| Crystal | Space group | Functional | Modulus of rigidity [GPa] | Tensile modulus [GPa] | lab value |
|---|---|---|---|---|---|
| NiHfGe | #62 | r²SCAN | 95 | 240 | - |
| trivanadium pentoxide (V3O5) | #14 | r2SCAN+U | 79 | 208 | - |
| B1 strontium oxide | - | r²SCAN | 59.9 | 148 | shear modulus 58.7 GPa, Young's modulus 143 GPa (cubic, 293 K, polycrystal average from single-crystal data) |
| Ra2SiO4 | P-3m1 | r²SCAN | 29 | 75 | - |
| MoMnN | #129 | r²SCAN | 93 | 242 | - |
| LaNdMn4GeSi3 | Amm2 | r²SCAN | 65 | 157 | - |
| GaTlCs2O4 | #82 | r2SCAN+rVV10 | 20 | 54 | - |
| marcasite-type cobalt diselenide | - | r²SCAN | 52 | 133 | - |
| RuGdO4 | #2 | r²SCAN | 69 | 181 | - |
| Mn3BN | #63 | r²SCAN | 109 | 263 | - |
| Al8Fe4La | #1 | r²SCAN | 70 | 172 | - |
| RhRu3 | #194 | r²SCAN | 196 | 488 | - |
| Cr2WO6 | Pbcn | r2SCAN+U | 88 | 228 | - |
| HgSnAs2 | I-42d | r2SCAN+rVV10 | 25 | 66 | - |
| V2InO4 | #141 | r2SCAN+U | 45 | 126 | - |
| SiB2O5 | #4 | r2SCAN+rVV10 | 26 | 60 | - |
| NiAs-type FeS | P63/mmc | r2SCAN+rVV10 | 57 | 145 | - |
| InPt2Sb | #31 | r2SCAN+rVV10 | 39 | 106 | - |
| Ti7Rb6Te14 | #147 | r²SCAN | 18 | 44 | - |
| Co2FeMo6B6 | #71 | r²SCAN | 189 | 472 | - |
| NiMo | #129 | r²SCAN | 60 | 166 | - |
| TcCu2O3 | #12 | r2SCAN+U | 26 | 73 | - |
| V6Ti7N13 | #148 | r²SCAN | 192 | 469 | - |
| Nb2BaK3As4 | #8 | r²SCAN | 12 | 31 | - |
| ordered W0.5Mo0.5 | #65 | r²SCAN | 144 | 372 | - |
| Cr2Rb2Te2S | #10 | r2SCAN+rVV10 | 14 | 36 | - |
| Ta4Ni3PtB4 | Pm | r²SCAN | 174 | 435 | - |
| CuHgSe2O6 | #14 | r²SCAN | 14 | 37 | - |
| Al6GaCuLa2 | #99 | r²SCAN | 54 | 131 | - |
| SnInTe | #166 | r2SCAN+rVV10 | 15 | 38 | - |
| MnNb4C2 | #63 | r²SCAN | 124 | 304 | - |
| AgNiFeSnO5 | Cmc21 | r2SCAN+U | 42 | 116 | - |